DFT results

tetragonal MgAl2Se4 [I-42m] | r2SCAN+D3(BJ) | calculated bandgap: 2.78 eV
monoclinic AgCoSeS [Cm] | MACE-MPA-0+D3(BJ) (machine-learned potential) | volume: 17.7 Å3/atom
tetragonal Nb2Co [I4/mcm], -3% biaxial strain in the (110) plane | DFT-r2SCAN | volume: 15.0 Å3/atom
orthorhombic La2Cu2In [Immm] | PET-OMat-S (machine-learned potential) | E_f: -0.34 eV per atom
orthorhombic Ba2Sr2SSe3 [Pmmm] | PET-MAD-S 1.6 (machine-learned potential) | E_f: -2.40 eV per atom
MoPt2-type WPt2 | EAM (force field) | lowest zone-center optical phonon frequency (negative if imaginary): 64.50 1/cm
rhombohedral BeZn4SSe4 [R3m] | DFT-PBEsol | volume: 20.6 Å3/atom
orthorhombic NbMo2Al9 [Fmmm] | DFT-r2SCAN | density of states N(E) averaged over approximately EF ± 0.4 eV: 0.388 states/eV per atom
L12 FePt3 [Pm-3m], +3% uniaxial strain along [110] | DFT-r2SCAN (remark: not the ground state) | calculated density: 17.93 g/cm^3 | average nearest-neighbor distance: 2.742 Å | distance from iron to the closest atom in its first coordination shell: 2.742 Å | distance from Fe to its farthest first-shell neighbor: 2.833 Å | mean transverse strain ε_trans: -1.014 % [expt.: unstrained FePt3 (isoferroplatinum, Pm-3m): density 18.42 g/cm³ (calculated from X-ray cell)]
monoclinic TlHfS2Cl [P21/m], -3% uniaxial strain along [010] | DFT-PBEsol | calculated bandgap: 1.09 eV
TiZr5N6 [P4/mmm] | DFT (LDA) | density of states N(E) averaged over approximately EF ± 0.4 eV: 0.348 states/eV per atom
cubic Ta3Ru [Pm-3n] | r2SCAN+SOC | volume: 16.9 Å3/atom
cubic NiCu [Pm-3m] | DFT-PBEsol | density of states N(E) averaged over approximately EF ± 0.2 eV: 1.719 states/eV per atom | average band velocity magnitude at EF: 1.810 10⁵ m/s | spin polarization P close to the Fermi level: -34.33 % | maximum local spin moment: 0.149 μ_B
trigonal tantalum heminitride (Ta2N) [P-31m] | rMS-RPBEl | E_f: -0.80 eV per atom [expt.: formation enthalpy -270.7 kJ/mol (298.15 K, combustion bomb calorimetry)]
IrRh3 [I4/mmm] | DFT-r2SCAN | basal-plane ρλ: 4.004 10⁻¹⁶ Ω m² | ρ0λ along c: 4.355 10⁻¹⁶ Ω m²
BiSBr [P3m1] | HSE06+D3 | calculated lowest direct bandgap: 2.493 eV [expt.: BiSBr (Pnma): smallest direct gap 2.03 eV (film, photothermal deflection spectroscopy)]